Computed values

We ran HSE06 hybrid DFT on ordered Sr0.5Ca0.5AuGa (space group P-3m1) (remark: without LO-TO splitting) and found that its top zone-centre optical mode is 202 cm^-1.
When wolframite-type indium vanadate ((100)-plane biaxial strain: -0.75%) is calculated with r2SCAN meta-GGA (remark: without LO-TO splitting), the top zone-centre optical mode is 831 cm^-1. When unstrained InVO4 (Cmcm) is measured, the highest zone-centre phonon is 918 cm⁻¹ (Raman).
When Zn2Pb3Te5 (space group I-4m2) (on the lattice of Zn2Hg3Te5) is calculated with r2SCAN meta-GGA (remark: without LO-TO splitting), the top zone-centre optical mode is 221 cm^-1.
When Na3Sr3AsSb2 (space group P-62m) (on the lattice of Na3Ba3AsSb2) is calculated with rVV10 (remark: without LO-TO splitting), the top zone-centre optical mode is 170 cm^-1.
When the lead silicide Pb3Si5 (space group R3m) is calculated with MACE-MPA-0 (machine-learned potential) (remark: without LO-TO splitting), the top zone-centre optical mode is 410 cm^-1.
We ran MACE-MPA-0 (machine-learned potential) on Nb5Mn (space group Cmmm) (remark: without LO-TO splitting) and found that its top zone-centre optical mode is 244 cm^-1.
We ran DFT (PBEsol) on MgH4O2I2 (space group C2/m) (remark: without LO-TO splitting) and found that its top zone-centre optical mode is 3372 cm^-1.
When GaAl2As3 (space group I-4m2) (at 3 GPa) is calculated with DFT (PBEsol) (remark: without LO-TO splitting), the top zone-centre optical mode is 398 cm^-1.
When intermetallic MoAl2 (space group Cmmm) (at the lattice parameters of TaAl2) is calculated with DFT (PBEsol) (remark: without LO-TO splitting), the top zone-centre optical mode is 359 cm^-1.
We ran SevenNet-0 (machine-learned potential) on rutile vanadium dioxide (ε_biax = +1.5% in the (110) plane, all other strains zero) (remark: without LO-TO splitting) and found that its top zone-centre optical mode is 557 cm^-1. As measured, unstrained VO2 (low-temperature phase, P21/c) has a highest zone-centre phonon of 710 cm⁻¹ (infrared-active, E perpendicular to a_m, infrared spectroscopy).
We ran HSEsol on LaAgSeS (space group P3m1) (remark: without LO-TO splitting) and found that its top zone-centre optical mode is 306 cm^-1.
We ran PET-OMAD-S (machine-learned potential) on the zirconium indium nitride Zr3InN (space group Pmmm) (remark: without LO-TO splitting) and found that its top zone-centre optical mode is 572 cm^-1.
When Mo2Cr3Fe (space group R-3m) (-3% uniaxial strain along [11-20]) is calculated with r2SCAN meta-GGA (remark: without LO-TO splitting), the top zone-centre optical mode is 393 cm^-1.
When HgCu3S3Te (space group R3m) is calculated with SevenNet-l3i5 (machine-learned potential) (remark: without LO-TO splitting), the top zone-centre optical mode is 328 cm^-1.
We ran PET-OMAD-S (machine-learned potential) on intermetallic BaScIn2 (space group P4/mmm) (remark: without LO-TO splitting) and found that its top zone-centre optical mode is 168 cm^-1.
We ran DFT (PBEsol) on Pb3CdSTe3 (space group R3m) (remark: without LO-TO splitting) and found that its top zone-centre optical mode is 186 cm^-1.
We ran DFT (PBEsol) on Ba2SrO3 (space group P-3m1) (remark: without LO-TO splitting) and found that its top zone-centre optical mode is 406 cm^-1.
When LiCuSc2Se4 (space group I-42m) is calculated with optB88-vdW (remark: without LO-TO splitting), the top zone-centre optical mode is 324 cm^-1.
We ran HSE06 hybrid DFT on the tungsten tin phosphide W2SnP (space group P4mm) (remark: without LO-TO splitting) and found that its top zone-centre optical mode is 350 cm^-1.
We ran r2SCAN meta-GGA on Cd4Zn3S5Te2 (space group R3m) ((0001)-plane biaxial strain: +1%) (remark: without LO-TO splitting) and found that its top zone-centre optical mode is 325 cm^-1.
When Ta4Mo (space group R-3m) is calculated with EAM (force field) (remark: without LO-TO splitting), the top zone-centre optical mode is 186 cm^-1.
We ran DFT (PBEsol) on Mg3N2 (space group P-3m1) (remark: without LO-TO splitting) and found that its top zone-centre optical mode is 538 cm^-1.
We ran r2SCAN meta-GGA on Cd4STe3 (space group P3m1) (remark: without LO-TO splitting) and found that its top zone-centre optical mode is 267 cm^-1.
We ran PET-OMat-S (machine-learned potential) on Mg2ZnN2 (space group I4/mmm) (remark: without LO-TO splitting) and found that its top zone-centre optical mode is 692 cm^-1.